PBEsol run on Ca2MgCu4Si3 (space group C222), Ti substituting for Ca, 1 in 6 finished: near-Fermi-level density of states (DOS, window half-width ≈ 0.4 eV) = 0.447 states/eV per atom
r2SCAN-L run on tetragonal Nb8Pd (space group I4/mmm), neutral Nb-site vacancy (14-fold site), 27-atom host supercell finished: near-Fermi-level density of states (DOS, window half-width ≈ 0.4 eV) = 0.989 states/eV per atom
HSE06 run on AlB2-type zirconium diboride, substitutional Al on the Zr site, sublattice concentration 1/8 finished: near-Fermi-level density of states (DOS, window half-width ≈ 0.4 eV) = 0.082 states/eV per atom
r²SCAN run on orthorhombic RuCo5Al6 (space group Cmmm), substitutional Ni on the Co site (site 3 of 3), 5% Ni doping finished: near-Fermi-level density of states (DOS, window half-width ≈ 0.4 eV) = 0.293 states/eV per atom
PBEsol run on Hf7TaC6N2 (space group Cm) finished: near-Fermi-level density of states (DOS, window half-width ≈ 0.4 eV) = 0.216 states/eV per atom
rVV10 run on monoclinic Hf3VS2Se6 (space group Cm), neutral Hf-site vacancy (next to 1 S and 5 Se), 36-atom host supercell finished: near-Fermi-level density of states (DOS, window half-width ≈ 0.4 eV) = 0.517 states/eV per atom, near-EF spin polarization = 27.02 %, total spin moment ms of the cell = 2.256 Bohr magnetons, largest atomic spin magnetic moment = 1.098 Bohr magnetons
BEEF-vdW run on monoclinic RuIr (space group Cm), neutral Ir-site vacancy (site 4 of 5), 30-atom host supercell finished: near-Fermi-level density of states (DOS, window half-width ≈ 0.4 eV) = 1.006 states/eV per atom
PBEsol run on Au4In7Bi (space group P-43m) finished: near-Fermi-level density of states (DOS, window half-width ≈ 0.4 eV) = 0.343 states/eV per atom
LDA run on rhombohedral La5As4Bi (space group R-3m) finished: near-Fermi-level density of states (DOS, window half-width ≈ 0.4 eV) = 0.223 states/eV per atom
HSE06 run on tetragonal BaMg2AgGa (space group I4mm), neutral Ga-on-Ag antisite defect, 25-atom host supercell finished: near-Fermi-level density of states (DOS, window half-width ≈ 0.4 eV) = 0.516 states/eV per atom
PBEsol run on orthorhombic HfFeB4 (space group Cmmm), substitutional Ga on the B site (site 2 of 3), sublattice concentration 1/16 finished: near-Fermi-level density of states (DOS, window half-width ≈ 0.4 eV) = 0.377 states/eV per atom
r²SCAN run on tetragonal Ca2Ni3AlSi4 (space group P-4m2) finished: near-Fermi-level density of states (DOS, window half-width ≈ 0.4 eV) = 0.406 states/eV per atom
LDA run on tetragonal UAsS (space group P4/nmm) finished: near-Fermi-level density of states (DOS, window half-width ≈ 0.4 eV) = 1.702 states/eV per atom, near-EF spin polarization = 57.94 %, largest atomic spin magnetic moment = 1.727 Bohr magnetons [expt.: ordered moment = 1.24 μB (for U, by neutron scattering)]
LDA run on TaCoNiSi3 (space group R3m), As substituting for Si (next to 3 Co and 1 Ni), 1 in 12 finished: near-Fermi-level density of states (DOS, window half-width ≈ 0.4 eV) = 0.357 states/eV per atom
rVV10 run on monoclinic ordered Zr0.5Ti0.5Se2 (space group P2/m), substitutional As on the Se site (next to 1 Ti and 2 Zr), sublattice concentration 1/16 finished: near-Fermi-level density of states (DOS, window half-width ≈ 0.4 eV) = 0.276 states/eV per atom
rVV10 run on monoclinic Ni2CuS6 (space group C2/m) finished: near-Fermi-level density of states (DOS, window half-width ≈ 0.4 eV) = 0.583 states/eV per atom
LDA run on tetragonal Mg2Rh5GaB2 (space group P4/mbm), substitutional Zn on the Ga site, sublattice concentration 1/4 finished: near-Fermi-level density of states (DOS, window half-width ≈ 0.4 eV) = 0.309 states/eV per atom
HSE06 run on CuIrIn4 (space group P4/mmm) finished: near-Fermi-level density of states (DOS, window half-width ≈ 0.4 eV) = 0.344 states/eV per atom
SOGGA11 run on Pt5Ag7 (space group Pm) finished: near-Fermi-level density of states (DOS, window half-width ≈ 0.4 eV) = 0.479 states/eV per atom
HSE06 run on monoclinic Pd8CuIn2 (space group C2/m) finished: near-Fermi-level density of states (DOS, window half-width ≈ 0.4 eV) = 0.321 states/eV per atom
r2SCAN+D3(BJ) run on orthorhombic Ta2NbWS8 (space group Pmm2) finished: near-Fermi-level density of states (DOS, window half-width ≈ 0.4 eV) = 0.505 states/eV per atom
r2SCAN+D3(BJ) run on tetragonal Hf4CuZn (space group P4/mcc) finished: near-Fermi-level density of states (DOS, window half-width ≈ 0.4 eV) = 1.015 states/eV per atom
PBEsol run on Zr2BiO2 (space group I4/mmm), neutral Bi vacancy, 25-atom cell finished: near-Fermi-level density of states (DOS, window half-width ≈ 0.4 eV) = 0.448 states/eV per atom
HSE06 run on rhombohedral lanthanum ferrite, substitutional Ca on the La site, 12.5% Ca doping finished: near-Fermi-level density of states (DOS, window half-width ≈ 0.4 eV) = 0.083 states/eV per atom, near-EF spin polarization = 100 %, total spin moment ms of the cell = 39 Bohr magnetons, largest atomic spin magnetic moment = 4.126 Bohr magnetons